Computed values

## PdSeS in P2_1/c
GGA-PBEsol results
lattice constant a: 5.591 Å
lattice constant b: 5.687 Å
lattice constant c: 7.476 Å
β of the conventional cell: 91.44 °

## GeSiN2O in P2_1, (100) face, thickness t = 19.2 Å
HSEsol results
calculated smallest direct gap: 4.641 eV

## Ni3Fe intermetallic in Pmmn, (100) face, thickness t = 4.0 Å
r²SCAN results
remark: doubtful: it includes the strain energy of another functional's geometry
surface energy: 2.16 J/m2

## Co4AlFe3 intermetallic in Im-3m
PW91 results
remark: doubtful: it includes the strain energy of another functional's geometry
energy of mixing from CoFe and CoAl in the Pm-3m structure: 3.453 meV/atom

## ordered Zr0.5Ti0.5Si2 in F222, (110) face, thickness t = 6.4 Å
GGA-PBEsol results
density of states within about 0.2 eV of the Fermi level: 0.553 states/eV per atom

## SrSnP in P4/nmm, (100) surface, 8.6 Å film
GGA-PBEsol results
work function: 3.37 eV

## GeSn4SiN8 in Pm
PET-OMAD-S (machine-learned potential) results
highest zone-centre vibration of the computed cell: 900.6 cm⁻¹
energy of mixing from GeSi5N8 and GeSn5N8 in the Pm structure: 36.63 meV/atom

## gamma-InSe in R3m, sheet, 2 layers
HSE06@PBE results
calculated band gap: 1.61 eV
experimental value: InSe (R3m): band gap = 1.39 eV (nanostructure, 7 layers, 300 K, Photoluminescence)

## ordered Ga0.25Al0.75N in P3m1, (11-20) face, thickness t = 7.8 Å
HSE06@PBE results
calculated smallest direct gap: 3.685 eV
experimental value: Ga0.25Al0.75N (alloy, wurtzite, P63mc): band gap = 5.25 eV (film, 300 K, deep-UV photoluminescence)

## AuCuBi in P4/nmm, (100) surface, 6.3 Å film
MACE-MPA-0 (machine-learned potential) results
surface energy: 0.61 J/m2

## cobalt nickel silicide CoNiSi2 in Pmc2_1, (110) face, thickness t = 8.2 Å
r²SCAN results
density of states within about 0.2 eV of the Fermi level: 0.387 states/eV per atom

## iridium ruthenium selenide Ir3RuSe8 in R-3
GGA-PBEsol results
energy of mixing from RuSe2 and IrSe2 in the Pa-3 structure: 1.584 meV/atom

## monoclinic Ga2O3, (100) face, thickness t = 12.1 Å
PBE+D3 results
remark: doubtful: it includes the strain energy of another functional's geometry
surface energy: 0.81 J/m2

## SnGeSi2O8 in Cmmm, v(O) (q = 0) (next to 1 O, 2 Si and 1 Sn), 24 atoms per supercell
r²SCAN results
calculated widest gap near the Fermi level: 3.047 eV
calculated gap between filled and empty levels: 3.047 eV

## SO6I2 in C2/c, sheet, layer number N = 1
DFT-LDA results
cleavage energy: 0.33 J/m2

## tin sulfide SnS in Pnma, (110) face, thickness t = 7.5 Å
HSE06@PBE results
calculated band gap: 1.58 eV
experimental value: bulk SnS (herzenbergite, Pnma): band gap = 1.1 eV (indirect)

## ordered PbS0.8Te0.2 in C2/m, (010) face, thickness t = 8.6 Å
GGA-PBE results
ionization energy: 4.72 eV

## barium aluminum silicide Ba3Al2Si2 in Immm, (010) face, thickness t = 5.0 Å
GGA-PBE results
remark: doubtful: it includes the strain energy of another functional's geometry
surface energy: 0.73 J/m2

## platinum nickel silicide PtNiSi2 in Pmn2_1, (100) face, thickness t = 7.0 Å
GGA-PBEsol results
surface energy: 1.87 J/m2

## niobium molybdenum nitride NbMoN2 in P3m1, (11-20) face, thickness t = 5.8 Å
GGA-PBE results
mean distance to the nearest neighbour: 2.073 Å
distance between the film's outermost nuclei: 4.256 Å
shortest distance between two atoms: 2.028 Å

## barium zirconium oxide BaZrO3 in I4/mcm, (100) face, thickness t = 9.0 Å
GGA-PBE results
electron affinity: 2.22 eV

## indium gallium aluminum arsenide InGaAlAs3 in P3m1
revPBE+D3(BJ) results
remark: doubtful: it includes the strain energy of another functional's geometry
energy of formation: -0.21 eV/atom

## Fe2CoNi intermetallic in P4/mmm, (110) face, thickness t = 7.2 Å
GGA-PBE results
surface energy: 2.33 J/m2

## rocksalt TaC in Fm-3m, (001) face, thickness t = 9.0 Å
GGA-PBE results
surface energy: 1.57 J/m2
experimental value: TaC (phase not stated): mean surface energy = 1.29 J/m² (1373 K)

## ZrTiSi2 in Pmn21, (100) surface, 3.7 Å film
PET-MAD-S 1.6 (machine-learned potential) results
surface energy: 1.93 J/m2

## Mg2BeCd2Te5 in R3m
PET-OMat-S (machine-learned potential) results
energy of formation: -0.56 eV/atom

## anatase-type ZrO2, (001) face, thickness t = 5.4 Å
HSE06@PBE results
electron affinity: 1.63 eV
experimental value: ZrO2 (phase not stated): electron affinity = 2.5 eV

## ordered Mg0.875Zn0.125O in C2/m, v(O) (q = 0) (site 4 of 4), 32 atoms per supercell
PBE0@PBE results
calculated widest gap near the Fermi level: 4.232 eV
calculated gap between filled and empty levels: 4.232 eV

## cubic Li2S, Cd(Li), sublattice concentration 1/32
r2SCANh results
calculated widest gap near the Fermi level: 3.252 eV
calculated gap between filled and empty levels: 0.989 eV
net spin moment of the cell: 1 μB
largest spin moment on one atom: 0.237 μB

## alpha-Ta2C in P-3m1, neutral Ta vacancy, under -1.5% of biaxial strain in the (0001) plane, 27-atom cell, C-rich
r²SCAN results
remark: doubtful: it includes the strain energy of another functional's geometry
defect formation energy: 4.01 eV

## indium scandium oxide InScO3 in R3c
MACE-MPA-0 (machine-learned potential) results
lowest optical phonon at the zone centre (negative if imaginary): 135.2 cm⁻¹

## ordered Cd0.5Mg0.5O in P3m1, Cu(Mg), sublattice concentration 1/9
GGA-PBE results
calculated gap between filled and empty levels: 0.129 eV